Within HISS, a film with its surfaces parallel to the (110) planes of LaYRhCu (approximately 10 Å thick) is found to have a computed electronic band gap of 0.00 eV.
Within DFT-HSE06, hexagonal Rh3Sn (10-10) (No. 194) (slab thickness = 14.5 Å) is found to have a computed electronic band gap of 0.00 eV.
orthorhombic Zn6Se4TeS (No. 21) was studied in DD-r2SCANH, where its computed electronic band gap equals 2.62 eV.
trigonal In2Al2N3P (No. 156) was studied in DFT-HSE06, where its computed electronic band gap equals 0.00 eV.
Within WC, cubic Y6LuGaO (No. 216) is found to have a computed electronic band gap of 0.00 eV.
Within DFT-HSE06, tetragonal W2Mo (100) (No. 139) (slab thickness = 11.0 Å) is found to have a computed electronic band gap of 0.00 eV.
trigonal HgBiAs (No. 156) was studied in HISS+SOC, where its computed electronic band gap equals 0.00 eV.
rhombohedral MgPdO3 (No. 148) was studied in DD-r2SCANH, where its computed electronic band gap equals 3.19 eV.
Within HISS, monoclinic V2MoSe6 (No. 12) is found to have a computed electronic band gap of 0.00 eV.
tetragonal Pt5Ag4 (No. 139) was studied in DFT-HSE06, where its computed electronic band gap equals 0.00 eV.
Experiment gives SnS (orthorhombic layered, Pnma) a band gap of 1.15 eV (80 K, optical absorption). Within DFT-PBEsol, tetragonal SnS (tin(II) sulfide) (No. 129) is found to have a computed electronic band gap of 0.00 eV.
The (10-10) surface of CdZn2S3 (P31m) (5.8 Å film) was studied in DFT-HSE06, where its computed electronic band gap equals 3.34 eV.
The (10-10) surface of ZrTiN2 (P-3m1) (9.0 Å film) was studied in DFT-HSE06, where its computed electronic band gap equals 0.00 eV.
tetragonal Ru4Ir4Ni (No. 139) was studied in vdW-DF3-opt2, where its computed electronic band gap equals 0.00 eV.
orthorhombic CaCuIn2 (010) (No. 63) (slab thickness = 10.6 Å) was studied in DFT-HSE06, where its computed electronic band gap equals 0.00 eV.
tetragonal Hf2Zn (100) (No. 139) (slab thickness = 6.4 Å) was studied in DFT-HSE06, where its computed electronic band gap equals 0.00 eV.
Bi4Se3S5 (Cm) was studied in HSE06+D3, where its computed electronic band gap equals 1.63 eV.
Within DFT-PBEsol, BaAgAlH6 (F-43m) is found to have a computed electronic band gap of 0.00 eV.
Experimentally, bulk BaTa2O6 (orthorhombic) has a band gap of 4.1 eV. The (11-20) surface of BaTa2O6 (P-31m) (5.3 Å film) was studied in DFT-HSE06, where its computed electronic band gap equals 5.88 eV.
Within BLYP, orthorhombic LuNiAl2 (001) (No. 63) (slab thickness = 6.8 Å) is found to have a computed electronic band gap of 0.00 eV.
Within DFT-HSE06, a film with its surfaces parallel to the (11-20) planes of CaNbB4 (≈8 Å thick, Ca → Mg substitution at the outermost Ca sites) is found to have a computed electronic band gap of 0.00 eV.
The (100) surface of SrO2 (Immm) (14.7 Å film) was studied in HISS, where its computed electronic band gap equals 4.11 eV.
Within DFT-HSE06, orthorhombic LaPtGa2Al (100) (No. 44) (slab thickness = 17.0 Å) is found to have a computed electronic band gap of 0.00 eV.
monoclinic Ba4SnPbBi5 (No. 6) was studied in HISS, where its computed electronic band gap equals 0.00 eV.
In the lab, Ta3Au (Pm-3n) shows a band gap of 0 eV (A15, a metal, no gap). Within DFT (LDA), A15 Ta3Au (No. 223) is found to have a computed electronic band gap of 0.00 eV.
Within MGGAC, triclinic ordered TaSe4I0.5Cl0.5 (No. 1) is found to have a computed electronic band gap of 0.00 eV.
The (100) surface of Sr4CaS5 (I4/mmm) (8.4 Å film) was studied in r2SCAN+rVV10, where its computed electronic band gap equals 2.65 eV.
Within DFT-HSE06, monoclinic MnCO3 (manganese(II) carbonate) (No. 13) (remark: not the ground state) is found to have a computed electronic band gap of 4.91 eV.
Within DFT-r2SCAN, tetragonal Rb2OsCl4Br2 (100) (No. 139) (slab thickness = 10.7 Å) is found to have a computed electronic band gap of 0.17 eV.
Within HISS, tetragonal Zr2PtGa2 (100) (No. 127) (slab thickness = 9.7 Å) is found to have a computed electronic band gap of 0.00 eV.
hexagonal Hf2PbC (hafnium lead carbide) (No. 194) was studied in r2SCAN+rVV10+SOC, where its computed electronic band gap equals 0.00 eV.
Within DFT-PBEsol, Pb2Sn2SeTe3 (R-3m) (remark: doubtful: the gap is so narrow that the bands may be crossed or inverted) is found to have a computed electronic band gap of 0.08 eV.